DFT results

Crystal  Space group  experimental value  Method  Average volume per atom [Å^3/atom]
La3Rh2In3  C2/m  -  DFT-r2SCAN  26.1
C18H10N2SSe  Pmn2_1, No. 31  -  r2SCAN+rVV10  10.5
Ba4MgGe2N6  Fddd, No. 70  -  DFT-r2SCAN  18.5
sodium triphosphate  C2/c, No. 15  volume = 13.08 Å³/atom (diffraction)  DFT-r2SCAN  13.1
La4Ag2In5  P2/m, No. 10  -  DFT-r2SCAN  28.0
CaZn(TeO3)2  C2/c, No. 15  -  r2SCAN+rVV10  16.9
Cs3Bi2I3Cl6  P-3m1  -  r2SCAN+rVV10  39.8
La2HCl3  C2/m  -  r2SCAN+rVV10  25.5
ScRuSn  Cmcm, No. 63  -  DFT-r2SCAN  19.2
In16Sn12Bi  Cm, No. 8  -  DFT-r2SCAN  28.7
LiCuGeS3  P21/m  -  r2SCAN+rVV10  19.5
NaGaSeS  I2_12_12_1, No. 24  -  r2SCAN+rVV10  23.9